First-principles data

- monoclinic CoCu7 intermetallic in P2_1/m, (010) face, thickness t = 5.0 Å: HSEsol (remark: doubtful: the result may have an error that comes from the set-up or the analysis) largest on-site spin moment 2.017 Bohr magnetons
- monoclinic CoGeO3 in C2/c, (001) face, thickness t = 7.4 Å: r²SCAN+rVV10 largest on-site spin moment 2.637 Bohr magnetons
- MnGeO3 in C2/c, (001) surface, 10.3 Å film: PBEsol (remark: not the ground state) largest on-site spin moment 4.252 Bohr magnetons
- triclinic CoSb2F12 in P-1, 2D slab, 1L: GAM largest on-site spin moment 2.730 Bohr magnetons
- trigonal TlCdCrCl6 (thallium cadmium chromium chloride) in P312, (11-20) face, thickness t = 6.5 Å: optB88-vdW largest on-site spin moment 2.747 Bohr magnetons
- triclinic CuZn2P2O8 in P-1, (001) face, thickness t = 12.3 Å: HSE06 largest on-site spin moment 0.770 Bohr magnetons
- tetragonal AgZn2InTe4 (silver zinc indium telluride) in I-42m, Pb at the In position, on 1 of 4 sublattice sites: DD-RSH-CAM largest on-site spin moment 0.137 Bohr magnetons
- monoclinic Na3ErCl6 (sodium erbium chloride) in P2_1/c, (010) face, thickness t = 7.3 Å: PBEsol largest on-site spin moment 2.835 Bohr magnetons
- tetragonal Pu4S3OF4 in I-42m: PBEsol (remark: doubtful: the result may have an error that comes from the set-up or the analysis) largest on-site spin moment 4.438 Bohr magnetons
- Rb2CrCl4 in I4/mmm, (100) surface, 7.4 Å film: HSE12s largest on-site spin moment 3.651 Bohr magnetons
- rhombohedral Zn2Cr3AlSe8 (zinc chromium aluminum selenide) in R-3m: r2SCAN largest on-site spin moment 3.032 Bohr magnetons
- Mg2Sc2MnS6 (magnesium scandium manganese sulfide), slab model of the (110) surface, thickness: approx. 10 Å, indexing: ordered cell, substitution: Se for outermost S: HISS largest on-site spin moment 4.496 Bohr magnetons
- delafossite SmCuO2, (11-20) face, thickness t = 3.6 Å: r2SCAN largest on-site spin moment 4.929 Bohr magnetons
- rhombohedral Ba3As2O8 in R-3m, P at the O position (2-fold site), on 1 of 16 sublattice sites: LDA (remark: doubtful: differences from other cells or methods may come from unequal k-meshes, smearings or other settings) largest on-site spin moment 0.719 Bohr magnetons
- thortveitite-type Co2As2O7, (110) face, thickness t = 14.9 Å: HISS largest on-site spin moment 2.754 Bohr magnetons
- K4RuN6O12 in R-3, neutral K vacancy (site 2 of 2), 46-atom cell: HLE17 (remark: doubtful: the run may have ended in a false, metastable or unconverged electronic or spin state) largest on-site spin moment 0.579 Bohr magnetons
- monoclinic SrV3O8 (strontium vanadium oxide) in C2/m, (100) face, thickness t = 4.3 Å: PBEsol largest on-site spin moment 0.379 Bohr magnetons
- monoclinic Cd4SeTe3 in Pc, neutral Cd-site vacancy (site 1 of 4), 32 atoms/cell: LDA largest on-site spin moment 0.000 Bohr magnetons
- tetragonal MnNiCu2 intermetallic in I-4m2, (100) face, thickness t = 5.4 Å: r2SCAN largest on-site spin moment 4.223 Bohr magnetons
- rhombohedral Sc2VAlO6 (scandium vanadium aluminum oxide) in R3: r²SCAN-L largest on-site spin moment 1.762 Bohr magnetons
- trigonal BaOsCoO6 (barium osmium cobalt oxide) in P312, (11-20) face, thickness t = 5.1 Å: HSE12 largest on-site spin moment 2.858 Bohr magnetons
- CoPd3Ni4 in C2/m, Zn substituting for Co, 1 in 4: HSE06 largest on-site spin moment 2.372 Bohr magnetons
- VOF in Pnma, (001) surface, 10.3 Å film: LDA largest on-site spin moment 2.048 Bohr magnetons
- FeZrBr6 in C2/m, S substituting for Br (site 2 of 2), 1 in 24: LDA (remark: doubtful: the run may have ended in a false, metastable or unconverged electronic or spin state) largest on-site spin moment 3.350 Bohr magnetons
- SrCoAsO6 in P312, (11-20) surface, 7.3 Å film: r2SCAN largest on-site spin moment 1.177 Bohr magnetons
- Ba2La2CoTe2O12 in R-3: r2SCAN largest on-site spin moment 2.635 Bohr magnetons [experimental value: ordered moment = 0.63 μB (for Co, 1.6 K, powder neutron diffraction)]
- tetragonal Rh4Ni5 intermetallic in I4/mmm, (100) face, thickness t = 7.7 Å: HSE06 largest on-site spin moment 1.285 Bohr magnetons
- monoclinic Mg5VO6 (magnesium vanadium oxide) in C2/m, (010) face, thickness t = 4.5 Å: r²SCAN+D3(BJ)-ATM largest on-site spin moment 1.580 Bohr magnetons
- monoclinic Mn2SCl2 in C2/m: PBEsol+SOC largest on-site spin moment 4.275 Bohr magnetons, maximum absolute local orbital moment 0.004 Bohr magnetons
- monoclinic SmNbO4 (samarium niobium oxide) in C2/c, (110) face, thickness t = 9.7 Å: PBEsol largest on-site spin moment 4.920 Bohr magnetons
- tetragonal HoRu2Si2 (holmium ruthenium silicide) in I4/mmm: PBEsol largest on-site spin moment 3.685 Bohr magnetons [experimental value: ordered moment = 9.25 μB (for Ho)]
- orthorhombic CuGeO3: PBEsol+U+D3 (remark: not the ground state) largest on-site spin moment 0.696 Bohr magnetons